DFT results

Crystal & Symmetry & System & Functional & Remark & Result & experiment \\
\hline
Fe$_7$Ga & I4/mmm, tetragonal & (100) surface plane & r2SCAN & - & work function 4.76 eV & - \\
Y$_2$Te$_5$ & Cmcm, orthorhombic & - & r2SCAN & - & calculated band gap 0.00 eV & - \\
rock salt CeN & - & (100) surface plane & r2SCAN & - & surface energy 0.90 J/m2 & - \\
Ba$_2$NdRuO$_6$ & C2/m, monoclinic & - & r2SCAN & - & volume 15.4 Å³/atom & - \\
In$_2$GeTe$_4$ & I$\bar{4}$, tetragonal & - & r2SCAN+rVV10 & the crystal is unstable & energy to give off solid Te -0.59 eV per Te atom & - \\
Y$_2$GaAs & Cmcm, orthorhombic & - & PBEsol & - & density 5.65 g/cm³; energy above competing phases 11 meV/atom; states at Fermi level 0.49 per eV per atom & - \\
NbNiAs2 & Pnma & - & r2SCAN & - & formation energy -0.55 eV/atom & - \\
epsilon-In$_2$S$_3$ & - & - & HSE06 & - & calculated least direct gap 1.70 eV; density 4.89 g/cm³; energy above competing phases 33 meV/atom & In2S3 (I41/amd): density = 4.63 g/cm³; In2S3 (β, I41/amd): smallest direct gap = 2.03 eV (300 K, optical) \\
L12 Mn$_3$Sb & - & - & r2SCAN & - & bulk modulus 71 GPa & - \\
Sc$_3$Co$_2$Ge$_3$ & Cmcm, orthorhombic & - & r2SCAN & - & volume 16.5 Å³/atom & volume = 16.76 Å³/atom (diffraction) \\
CrO$_2$ & Pnma, orthorhombic & - & HSE06 & - & calculated band gap 0.75 eV & - \\
orthorhombic GdTiO$_3$ & - & - & r2SCAN+U & - & formation energy -3.55 eV/atom & - \\
Ba$_2$IrO$_5$ & Pnma, orthorhombic & - & r2SCAN+rVV10 & - & density 7.66 g/cm³; energy above competing phases -22 meV/atom; cohesive energy 5.42 eV/atom & - \\
Li2W2O7 & P-1 & - & r2SCAN & - & density 6.02 g/cm³; energy above competing phases -4 meV/atom; cohesive energy 5.91 eV/atom & - \\
TiPd$_2$Al$_3$ & P$\bar{3}$m1, trigonal & - & r2SCAN & - & formation energy -0.68 eV/atom & - \\
La12Co6Ga & Im-3 & - & r2SCAN & the magnetic order is undecided & largest atomic moment 0.98 μB; magnetisation 0.02 T; size of the spin polarisation at Fermi level 8 %; lead of parallel spins over the best other order -16 meV per magnetic atom & - \\